First-principles data

| formula | symmetry | system | theory | remark | result | experiment |
|---|---|---|---|---|---|---|
| Pb2Sn2SSe3 | R-3m | - | hybrid DFT (HSE06) | - | calculated widest band gap in the vicinity of the Fermi level 0.223 eV; calculated HOMO-LUMO gap 0.223 eV | - |
| stannite-type Cu2HgSiTe4 | - | - | r2SCAN0 | - | calculated widest band gap in the vicinity of the Fermi level 1.688 eV; calculated HOMO-LUMO gap 1.688 eV | - |
| ordered GeS0.125Se0.375Te0.5 | No. 6 | - | hybrid DFT (HSE06) | - | calculated widest band gap in the vicinity of the Fermi level 0.828 eV; calculated HOMO-LUMO gap 0.828 eV | - |
| beta-CuCNS | R3m | In substituting for Cu, 1 in 8 | hybrid DFT (HSE06) | - | calculated widest band gap in the vicinity of the Fermi level 3.447 eV; calculated HOMO-LUMO gap 3.447 eV | undoped CuCNS (beta, hexagonal (rhombohedral), R3m): band gap = 3.6 eV (powder, UV-visible absorption) |
| K3OBr | P4/mbm | - | r2SCAN+D4 | - | calculated widest band gap in the vicinity of the Fermi level 1.403 eV; calculated HOMO-LUMO gap 1.403 eV | - |
| In2AsSb | Pm | P substituting for Sb (site 3 of 3), 1 in 6 | HISS | - | calculated widest band gap in the vicinity of the Fermi level 0.497 eV; calculated HOMO-LUMO gap 0.497 eV | InAs0.50Sb0.50 (alloy, zinc blende, F-43m): band gap = 0.11 eV (film, 5 K, magneto-infrared transmission) |
| Ba5Bi2O2 | No. 123 | As substitutional on Bi (12-fold site), on 1 of 8 sublattice sites | hybrid DFT (HSE06) | - | calculated widest band gap in the vicinity of the Fermi level 0.809 eV; calculated HOMO-LUMO gap 0.809 eV | - |
| chalcopyrite copper aluminum sulfide | - | vanadium substitutional on Cu, on 1 of 10 sublattice sites | DD-RSH-CAM | - | calculated widest band gap in the vicinity of the Fermi level 1.683 eV; calculated HOMO-LUMO gap 1.683 eV; total spin moment ms of the cell 4 Bohr magnetons; largest atomic spin magnetic moment 2.953 Bohr magnetons | undoped CuAlS2 (chalcopyrite, I-42d): band gap = 3.5 eV |
| Al2B5N7 | No. 5 | Pb substitutional on Al, on 1 of 6 sublattice sites | DD-r2SCANH | - | calculated widest band gap in the vicinity of the Fermi level 3.189 eV; calculated HOMO-LUMO gap 1.920 eV; total spin moment ms of the cell 1 Bohr magnetons; largest atomic spin magnetic moment 0.192 Bohr magnetons | - |
| ordered Mg0.25Zn0.75Se0.25Te0.75 | No. 160 | - | DFT-PBEsol | - | calculated widest band gap in the vicinity of the Fermi level 1.317 eV; calculated HOMO-LUMO gap 1.317 eV | - |
| ordered Cd1.5Zn0.5SnO4 | No. 6 | neutral antisite Zn on the Sn sublattice (site 2 of 2), 28-atom simulation cell | DD-r2SCANH | - | calculated widest band gap in the vicinity of the Fermi level 1.124 eV; calculated HOMO-LUMO gap 0.000 eV; total spin moment ms of the cell 2 Bohr magnetons; largest atomic spin magnetic moment 0.367 Bohr magnetons | - |
| cesium tetraiodocadmate (Cs2CdI4) | No. 11 | Ga substitutional on Cd, on 1 of 4 sublattice sites | hybrid DFT (HSE06) | - | calculated widest band gap in the vicinity of the Fermi level 1.967 eV; calculated HOMO-LUMO gap 0.927 eV; total spin moment ms of the cell 1 Bohr magnetons; largest atomic spin magnetic moment 0.297 Bohr magnetons | - |
| Zn3Ta2O8 | No. 15 | Au substitutional on Zn (site 2 of 2), on 1 of 6 sublattice sites | DFT (r2SCAN) | doubtful | calculated widest band gap in the vicinity of the Fermi level 1.940 eV | undoped Zn3Ta2O8 (C2/c): band gap = 4.5 eV (powder, UV-Vis diffuse reflectance) |
| tantala (Ta2O5) | No. 65 | Y substitutional on Ta, on 1 of 8 sublattice sites | PBEsol+SOC | doubtful: the moment doesn't fit the electron count, so bands are partly filled on this k-mesh | calculated widest band gap in the vicinity of the Fermi level 2.199 eV; calculated HOMO-LUMO gap 0.000 eV | undoped Ta2O5 (phase not stated): band gap = 4.1 eV (approximate value) |
| RaPo | No. 225 | La substitutional on Ra, on 1 of 16 sublattice sites | DFT (r2SCAN) | - | calculated widest band gap in the vicinity of the Fermi level 1.985 eV; calculated HOMO-LUMO gap 0.000 eV | - |
| chalcopyrite magnesium silicon phosphide | - | Nb substitutional on Si, on 1 of 10 sublattice sites | DD-RSH-CAM | doubtful | calculated widest band gap in the vicinity of the Fermi level 1.534 eV | undoped MgSiP2 (chalcopyrite, I-42d): band gap = 2.03 eV |
| RbLiZnSe2 | No. 119 | Sb substitutional on Se, on 1 of 18 sublattice sites | DFT (LDA) | doubtful | calculated widest band gap in the vicinity of the Fermi level 0.694 eV | - |
| In6P3As2Sb | P1 | - | CAM-B3LYP | - | calculated widest band gap in the vicinity of the Fermi level 3.116 eV; calculated HOMO-LUMO gap 3.116 eV | - |
| TlCuS | P4/nmm | Pd substituting for Cu, 1 in 8 | hybrid DFT (HSE06) | - | calculated widest band gap in the vicinity of the Fermi level 0.601 eV; calculated HOMO-LUMO gap 0.000 eV | - |
| ordered Cd0.125Hg0.125Zn0.75Se | No. 111 | Sb substitutional on Zn (site 1 of 3), 16.7% Sb doping | vdW-DF-cx | - | calculated widest band gap in the vicinity of the Fermi level 0.891 eV; calculated HOMO-LUMO gap 0.000 eV | - |
| In7P5As2 | No. 1 | - | DFT-PBEsol | - | calculated widest band gap in the vicinity of the Fermi level 0.263 eV; calculated HOMO-LUMO gap 0.263 eV | - |
| CuBO2 | No. 122 | - | DFT-PBEsol | - | calculated widest band gap in the vicinity of the Fermi level 0.782 eV; calculated HOMO-LUMO gap 0.782 eV | - |
| In2Al3As4Sb | I-4m2 | neutral Li interstitial, 30-atom cell | OFR2 | - | calculated widest band gap in the vicinity of the Fermi level 0.859 eV; calculated HOMO-LUMO gap 0.000 eV | - |
| mullite-type Bi2Al4O9 | - | Ga substitutional on Al (6-fold site), on 1 of 8 sublattice sites | HSEsol | - | calculated widest band gap in the vicinity of the Fermi level 4.117 eV; calculated HOMO-LUMO gap 4.117 eV | - |
| Rb3NaMo2O8 | P-3m1 | Ta substituting for Mo, 1 in 6 | hybrid DFT (HSE06) | - | calculated widest band gap in the vicinity of the Fermi level 4.740 eV; calculated HOMO-LUMO gap 1.122 eV; total spin moment ms of the cell 1 Bohr magnetons; largest atomic spin magnetic moment 0.543 Bohr magnetons | undoped Rb3NaMo2O8 (P-3m1): optical gap = 4.84 eV (UV-vis-NIR diffuse reflectance edge) |
| copper(I) dicyanamide (CuC2N3) | No. 63 | - | HSE06+D3(BJ) | - | calculated widest band gap in the vicinity of the Fermi level 3.481 eV; calculated HOMO-LUMO gap 3.481 eV | - |
| ordered W0.5Mo0.5S2 | - | neutral missing Mo atom in a sheet, 24-atom simulation cell | SCAN+rVV10 | - | calculated widest band gap in the vicinity of the Fermi level 0.714 eV; calculated HOMO-LUMO gap 0.251 eV | - |
| Ga5Al3P8 | Pm | - | hybrid DFT (HSE06) | - | calculated widest band gap in the vicinity of the Fermi level 2.235 eV; calculated HOMO-LUMO gap 2.235 eV | - |
| ordered Ge0.7Si0.3 | No. 8 | neutral antisite Si on the Ge sublattice (site 4 of 7), 30-atom simulation cell | hybrid DFT (HSE06) | - | calculated widest band gap in the vicinity of the Fermi level 1.017 eV; calculated HOMO-LUMO gap 1.017 eV | - |
| Sc4C3 | No. 220 | Ag substitutional on Sc, on 1 of 16 sublattice sites | r2SCAN+rVV10 | - | calculated widest band gap in the vicinity of the Fermi level 0.642 eV; calculated HOMO-LUMO gap 0.000 eV | - |
| silver tetrathiophosphate (Ag3PS4) | No. 31 | Bi substitutional on S (site 2 of 3), on 1 of 16 sublattice sites | hybrid DFT (HSE06) | - | calculated widest band gap in the vicinity of the Fermi level 0.837 eV; calculated HOMO-LUMO gap 0.000 eV | undoped Ag3PS4 (Pmn21): band gap = 2.43 eV (powder, diffuse reflectance) |
| Al2V2O7 | No. 15 | - | r2SCAN50 | doubtful | calculated widest band gap in the vicinity of the Fermi level 6.800 eV | - |